PET-OMAD-S (machine-learned potential) predicts that ordered Ta<sub>0.5</sub>Nb<sub>0.5</sub>N (Imm2, No. 44) ((100) plane strained biaxially by -3%) has a volume per atom of 10 Å3/atom. PBEsol predicts that ordered Ta<sub>0.5</sub>Nb<sub>0.5</sub>W (P2/m, No. 10) (uniaxial strain ε = -2% along [100]) has a volume per atom of 16 Å3/atom. HSE03 predicts that boron nitride (P-6m2, No. 187) has a calculated bandgap energy of 5.4 eV. In the lab, it shows an optical gap of 6.04 eV (deep-UV cryogenic micro-photoluminescence of the exciton). PBE+D3(BJ) predicts that WNbS<sub>3</sub>Te (P3m1, No. 156) ((0001) plane strained biaxially by +1.6%) has a lattice strain perpendicular to the (0001) planes of -1.288 %. PBEsol predicts that GeSi<sub>2</sub>N<sub>4</sub> (Imma, No. 74) ((001) plane strained biaxially by +0.8%) has a direction-averaged hole mass m<sub>h</sub> (harmonic mean) of 0.675 m0, a ΔE vs. the undeformed cell of 1.749 meV/atom and a mean in-plane stress (negative in compression) of 4.101 GPa. LDA predicts that PdNiSi (F-43m, No. 216) has a ΔH<sub>f</sub> of -0.2 eV atom⁻¹. PET-MAD-S 1.6 (machine-learned potential) predicts that ordered Mg<sub>0.25</sub>Zn<sub>0.75</sub>O (Amm2, No. 38) has a volume per atom of 12 Å3/atom. SevenNet-l3i5 (machine-learned potential) predicts that AuNiCd2Pb2 (F222) has an arithmetic mean of the Voigt and Reuss shear moduli of 11.19 GPa and a Young's modulus E in the Hill approximation of 31.50 GPa. PET-OMat-S (machine-learned potential) predicts that ordered Cd<sub>0.5</sub>Zn<sub>2.5</sub>As<sub>2</sub> (P-42m, No. 111) (remark: without LO-TO splitting) has a highest optical phonon frequency at Γ of 215 1/cm. PBE predicts that Y<sub>2</sub>Sc<sub>3</sub>AlN<sub>6</sub> (Cm, No. 8) has a ΔH<sub>f</sub> of -1.6 eV atom⁻¹. PBE gives Lu3NTe3 (P-62m) (remark: without LO-TO splitting) a highest optical phonon frequency at Γ of 639 1/cm. r2SCAN gives gray antimony (Sb) ((0001) plane strained biaxially by +2%) (remark: doubtful) a DOS within ~0.2 eV of E<sub>F</sub> of 0.050 states/eV per atom. SevenNet-l3i5+D3(BJ) (machine-learned potential) predicts that ordered In<sub>0.4</sub>Ga<sub>0.6</sub>N (R3m, No. 160) ((0001) plane strained biaxially by +1%) has a ΔE vs. the undeformed cell of 2.600 meV/atom and a mean in-plane stress (negative in compression) of 3.110 GPa. MACE-MPA-0 (machine-learned potential) gives Cu<sub>2</sub>CdHfO<sub>4</sub> (C2/m, No. 12) an arithmetic mean of the Voigt and Reuss shear moduli of 27.51 GPa, a Young's modulus E in the Hill approximation of 75.68 GPa, an isotropic Poisson ratio (VRH) of 0.375, a polycrystalline longitudinal elastic wave velocity v<sub>l</sub> of 4.513 km/s, a v<sub>t</sub> (polycrystal) of 2.016 km/s and a θ<sub>D</sub> from the mean sound velocity of 275.9 K. PBE gives WMoN2 (P-3m1) (remark: doubtful: the cells may differ in a second way, such as a distortion that only some of them made, so their differences needn't come from the stated change) a DOS within ~0.4 eV of E<sub>F</sub> of 0.463 states/eV per atom and an E − E(Cm ordering) of 12.37 meV/atom. LDA gives NbMoS2Se2 (P3m1) a DOS within ~0.4 eV of E<sub>F</sub> of 0.430 states/eV per atom. PBE gives KLaTi<sub>2</sub>O<sub>6</sub> (Amm2, No. 38) a lowest Γ-point phonon frequency excluding acoustic modes (imaginary reported as negative) of 59.09 1/cm, a relative permittivity ε<sub>r</sub> (electronic contribution, averaged over directions) of 6.101 and a static refractive index n(0) averaged over directions of 2.470. PBE+D3(BJ) predicts that tungsten disulfide (P6<sub>3</sub>/mmc, No. 194) ((0001) plane strained biaxially by -3%) has a cell parameter a of 3.059 Å, a c-axis lattice parameter of 12.26 Å, a density of 8.292 g/cm3, an avg. NN distance r<sub>NN</sub> of 2.390 Å, a shortest S nearest-neighbour distance of 2.390 Å and a longest S bond length in the first coordination shell of 2.390 Å. In experiments on unstrained WS2 (2H, P63/mmc), a = 3.154 Å. In experiments on unstrained WS2 (P63/mmc), the density is 7.4 g/cm³. PBE gives Ga<sub>4</sub>NP<sub>2</sub>As (R3m, No. 160) a DOS within ~0.2 eV of E<sub>F</sub> of 0.061 states/eV per atom. PBE gives TiGeSi (F222, No. 22) (uniaxial strain ε = -2% along [001]) a volume per atom of 15 Å3/atom. LDA gives dhcp La (P63/mmc) a volume per atom of 33 Å3/atom. Experiment gives it a volume of 37.42 Å³/atom (diffraction). optB88-vdW predicts that In2GaSb3 (Imm2) has a θ<sub>D</sub> from the mean sound velocity of 198.9 K. PBE+D3(BJ) gives NaAlSi (P4/nmm, No. 129) a ΔH<sub>f</sub> of -0.1 eV atom⁻¹. PBE predicts that TiSiO4 (Cmmm) (on the lattice of SnSiO4) (remark: doubtful) has a relative permittivity ε<sub>r</sub> (electronic contribution, averaged over directions) of 6.079 and a static refractive index n(0) averaged over directions of 2.466.